* rhombohedral Ta2V3Ni [R-3m]: r2SCAN meta-GGA a 4.903 Å, unit-cell parameter c 12.41 Å, calculated density 11.06 g cm⁻³, mean NN distance 2.600 Å
* Cs2NaYCl6 [Fm-3m]: r2SCAN meta-GGA a 10.73 Å, calculated density 3.171 g cm⁻³, mean NN distance 2.872 Å; vs lab value: a = 10.732 Å (elpasolite (cubic K2NaAlF6 type), powder X-ray diffraction)
* cubic Ag7Sn [Fm-3m]: r2SCAN meta-GGA a 8.318 Å, calculated density 10.09 g cm⁻³, mean NN distance 2.941 Å
* trigonal CsLiTiF6 [P312]: r2SCAN meta-GGA a 5.251 Å, unit-cell parameter c 6.487 Å, calculated density 3.234 g cm⁻³, mean NN distance 2.015 Å
* Sc4Sb3Se [Pmm2]: r2SCAN meta-GGA a 4.089 Å, unit cell dimension b 6.821 Å, unit-cell parameter c 7.099 Å, calculated density 5.234 g cm⁻³, mean NN distance 2.895 Å
* orthorhombic EuMnSbF [Pmmn]: DFT (PBEsol) a 4.114 Å, unit cell dimension b 4.154 Å, unit-cell parameter c 9.134 Å, calculated density 7.397 g cm⁻³, mean NN distance 2.558 Å, minimum first-shell coordination distance d_min of F 2.479 Å
* monoclinic CsKLi2ZrSe4 [P2], -3% uniaxial strain along [100]: r2SCAN meta-GGA a 6.148 Å, unit cell dimension b 6.339 Å, unit-cell parameter c 7.588 Å, calculated density 3.585 g cm⁻³, mean NN distance 2.785 Å, minimum first-shell coordination distance d_min of K 3.538 Å
* orthorhombic BaCaMgTe3 [Cmcm], +3% biaxial strain in the (100) plane: r2SCAN meta-GGA a 4.553 Å, unit cell dimension b 15.79 Å, unit-cell parameter c 12.20 Å, calculated density 4.427 g cm⁻³, mean NN distance 2.991 Å, minimum first-shell coordination distance d_min of Ba 3.601 Å
* monoclinic CH5NO2 [Pc], at 2 GPa: r2SCAN+D3(BJ) a 3.418 Å, unit cell dimension b 4.557 Å, unit-cell parameter c 8.877 Å, calculated density 1.515 g cm⁻³, mean NN distance 1.099 Å, minimum first-shell coordination distance d_min of C 1.106 Å; vs lab value: CH5NO2 (Pc): a = 3.775, b = 4.674, c = 9.095 Å (single crystal, 200 K, single-crystal X-ray diffraction, on the paper's own axes)
* tetragonal NiCoS2 [P-4m2]: rVV10 a 3.689 Å, unit-cell parameter c 4.898 Å, calculated density 4.529 g cm⁻³, mean NN distance 2.232 Å, minimum first-shell coordination distance d_min of S 2.232 Å, first-shell S bond distance (max.) 2.232 Å
* Pb6S5Te [C2/m]: r2SCAN meta-GGA a 7.424 Å, unit cell dimension b 12.93 Å, unit-cell parameter c 7.440 Å, calculated density 7.566 g cm⁻³, mean NN distance 2.963 Å, ∠(a, c) of the conventional cell 109.7 °
* monoclinic LaLu3N2Se2F2 [Cm], -0.5% biaxial strain in the (010) plane: r2SCAN meta-GGA a 13.19 Å, unit cell dimension b 3.816 Å, unit-cell parameter c 9.505 Å, calculated density 7.859 g cm⁻³, mean NN distance 2.372 Å, minimum first-shell coordination distance d_min of N 2.162 Å
* monoclinic SrW2O6 [C2/m], -1.5% biaxial strain in the (001) plane: HSE06 hybrid DFT a 4.999 Å, unit cell dimension b 8.671 Å, unit-cell parameter c 5.722 Å, calculated density 7.402 g cm⁻³, mean NN distance 1.957 Å, minimum first-shell coordination distance d_min of O 1.867 Å
* monoclinic InGa3AsSb3 [Cm]: r2SCAN meta-GGA a 6.274 Å, unit cell dimension b 5.477 Å, unit-cell parameter c 10.90 Å, calculated density 6.775 g cm⁻³, mean NN distance 2.771 Å, ∠(a, c) of the conventional cell 91.04 °
* h-BN [P63/mmc]: r2SCAN+rVV10 a 2.502 Å, unit-cell parameter c 6.461 Å, calculated density 2.352 g cm⁻³, mean NN distance 1.445 Å, minimum first-shell coordination distance d_min of B 1.445 Å, first-shell B bond distance (max.) 1.445 Å; vs lab value: a = 2.504, c = 6.674 Å (hexagonal, graphite-like), density 2.27 g/cm³ (hexagonal, theoretical density)
* orthorhombic AgCu2PS4 [Pmn21], +0.8% uniaxial strain along [010]: r2SCAN meta-GGA a 7.606 Å, unit cell dimension b 6.317 Å, unit-cell parameter c 6.168 Å, calculated density 4.417 g cm⁻³, mean NN distance 2.184 Å, minimum first-shell coordination distance d_min of Cu 2.282 Å; vs lab value: AgCu2PS4 (Pmn21): a = 7.632, b = 6.292, c = 6.176 Å (single crystal, 293 K, single-crystal X-ray diffraction, on the paper's own axes)
* orthorhombic InGa4As2Sb3 [Imm2], +2% biaxial strain in the (001) plane: r2SCAN meta-GGA a 4.346 Å, unit cell dimension b 21.78 Å, unit-cell parameter c 5.926 Å, calculated density 5.379 g cm⁻³, mean NN distance 2.564 Å, minimum first-shell coordination distance d_min of As 2.474 Å
* WMo3Ru4 [P-6m2]: DFT (PBEsol) a 2.743 Å, unit-cell parameter c 17.63 Å, calculated density 12.66 g cm⁻³, mean NN distance 2.710 Å
* cubic Hf4BN3 [Pm-3m]: r2SCAN meta-GGA a 4.591 Å, calculated density 13.16 g cm⁻³, mean NN distance 2.296 Å
* chalcopyrite AgInTe2: HSE06 hybrid DFT a 6.533 Å, unit-cell parameter c 12.82 Å, calculated density 5.799 g cm⁻³, mean NN distance 2.811 Å, minimum first-shell coordination distance d_min of Ag 2.811 Å, first-shell Ag bond distance (max.) 2.811 Å; vs lab value: a = 6.42, c = 12.59 Å (chalcopyrite, 298 K), density 6.12 g/cm³ (chalcopyrite, X-ray)
* monoclinic Y2ScPt6Pd3 [C2/m], -1.5% biaxial strain in the (010) plane: r2SCAN meta-GGA a 9.854 Å, unit cell dimension b 5.788 Å, unit-cell parameter c 6.918 Å, calculated density 14.42 g cm⁻³, mean NN distance 2.791 Å, minimum first-shell coordination distance d_min of Y 2.827 Å
* cubic MgHfPtZn [F-43m], at 10 GPa: r2SCAN meta-GGA a 6.325 Å, calculated density 12.16 g cm⁻³, mean NN distance 2.739 Å, minimum first-shell coordination distance d_min of Zn 2.739 Å, first-shell Zn bond distance (max.) 2.739 Å, change in cell volume -6.292 %
* tetragonal Ga4AlN4As [I-4m2], at 10 GPa: r2SCAN meta-GGA a 3.282 Å, unit-cell parameter c 22.81 Å, calculated density 5.906 g cm⁻³, mean NN distance 1.966 Å, minimum first-shell coordination distance d_min of Ga 1.947 Å, first-shell Ga bond distance (max.) 1.950 Å
* orthorhombic S [C2221]: HSE06+D3 a 5.418 Å, unit cell dimension b 8.520 Å, unit-cell parameter c 4.854 Å, calculated density 1.901 g cm⁻³, mean NN distance 2.004 Å, minimum first-shell coordination distance d_min of S 2.004 Å; vs lab value: S (octahedral (orthorhombic), Fddd): density 2.07 g/cm³ (273 K)